Calculated properties

crystal & space group & method & cell volume per atom [Å^3/atom] & observed \\
\hline
La(SeO4)Br & No. 7 & r2SCAN & 16.2 & - \\
CsAgO & No. 63 & r²SCAN+rVV10 & 25.2 & CsAgO (I4/m): volume = 27.01 Å³/atom (diffraction) \\
As2TeSe2 & R3m & r²SCAN+rVV10 & 24.7 & - \\
Zr5SiSb3 & P63/mcm & r²SCAN+rVV10 & 20.8 & - \\
Li3Mn4O7 & No. 146 & r2SCAN & 9.1 & - \\
Cs4CdBi2 & No. 136 & r²SCAN+rVV10 & 49.4 & - \\
TlSbO3 & No. 186 & r²SCAN+rVV10 & 18.1 & TlSbO3 (P6322): volume = 17.40 Å³/atom (diffraction) \\
Eu4Be3Si3F2 & No. 160 & r2SCAN & 18.8 & - \\
AsOF & P31 & r2SCAN & 20.8 & - \\
K2Ti6O12Se & No. 12 & r²SCAN+rVV10 & 14.4 & - \\
Hg3O2(SO4) & No. 8 & r²SCAN+rVV10 & 14.4 & Hg3O2(SO4) (P31): volume = 14.37 Å³/atom (diffraction) \\
K3MoCl5 & No. 63 & r²SCAN+U+rVV10 & 26.7 & - \\
AgScS2 & No. 166 & r²SCANh & 19.5 & - \\
Rh2BeGe & No. 225 & r2SCAN & 12.2 & - \\
KTl2AlF6 & No. 225 & HSE06 & 16.8 & - \\
Rb3YF6 & Fm-3m & PBE & 22.9 & Rb3YF6 (I4/mmm): volume = 20.16 Å³/atom (diffraction) \\